First-principles data

We ran HSE on Pb2Cs2I2Cl3Br (Amm2) and found that its calculated band gap is 2.3 eV.
In experiments on Al0.5In0.5N (alloy, wurtzite, P63mc), the optical gap is 2.56 eV (film, sputtered on sapphire, degenerate n-type 10^20-10^21 cm-3, Burstein-Moss shifted). When AlInN2 (Pmc2_1) (biaxially strained by -1.6% in the (010) plane) is calculated with GGA-PBEsol, the calculated band gap is 1.4 eV.
We ran r²SCAN on SnGe3 (Cmcm) and found that its calculated band gap is 0.0 eV.
We ran vdW-DF2 on In4BAs2PSb2 (Cm) (biaxially strained by -2.4% in the (001) plane) and found that its calculated band gap is 0.0 eV.
When Ca2CN2I2 (C2/m) is calculated with HSE, the calculated band gap is 5.0 eV.
When BiY2SbSe6 (Pm) (lattice fixed to that of Y2BiSbS6) is calculated with DFT-LDA, the calculated band gap is 0.5 eV.
We ran GW (G0W0 from HSE06) on B2CS (I-42d) and found that its calculated band gap is 2.6 eV.
We ran DD-RSH-CAM on Ga4CdZnO8 (F-43m) and found that its calculated band gap is 4.9 eV.
When unstrained AlP (phase not stated) is measured, the band gap is 2.45 eV (approximate). We ran RS-DDH on AlP (P4_2/mnm) (biaxially strained by +1.5% in the (100) plane) and found that its calculated band gap is 2.4 eV.
When SrO3 (Aea2) (+3% shear strain between [100] and [010]) is calculated with HSE, the calculated band gap is 4.4 eV.
When Ti4CN2 (I4/mmm) (on the lattice of Hf4CN2) is calculated with rev-vdW-DF2, the calculated band gap is 0.0 eV.
We ran HSE on Pt3Sc2Ca (P4/mmm) and found that its calculated band gap is 0.0 eV.
When SnAg (I4_1/amd) is calculated with HSE, the calculated band gap is 0.0 eV.
When Al4NPAs2 (Amm2) (lattice fixed to that of Ga4NPAs2) is calculated with vdW-DF, the calculated band gap is 0.0 eV.
We ran vdW-DF-cx on GaFeGe (F-43m) and found that its calculated band gap is 0.0 eV.
When Mo4Re2TaTi (R-3m) is calculated with r²SCAN, the calculated band gap is 0.0 eV.
When ZnMg2O3 (I4/mmm) is calculated with PBE0, the calculated band gap is 5.0 eV.
When Zn3MgTe4 (alloy, F-43m) is measured, the band gap is 2.4 eV (UV-vis-NIR transmittance). We ran GGA-PBEsol on Zn3MgTe4 (P3m1) and found that its calculated band gap is 1.3 eV.
When AlW2HfN4 (P3m1) (lattice fixed to that of NbW2AlN4) is calculated with HSE, the calculated band gap is 0.0 eV.
We ran r²SCAN on MnTlF6 (R-3) and found that its calculated band gap is 0.0 eV.
When Nb2HfSi2C5 (R3m) is calculated with HISS, the calculated band gap is 0.0 eV.
We ran WC+SOC on LaScS2 (R-3m) and found that its calculated band gap is 0.0 eV.
We ran GGA-PBEsol on BaMg2O3 (Immm) (-1.5% biaxial strain in the (010) plane) and found that its calculated band gap is 3.1 eV.
We ran HSE12 on VZrHf2N4 (P3m1) and found that its calculated band gap is 0.0 eV.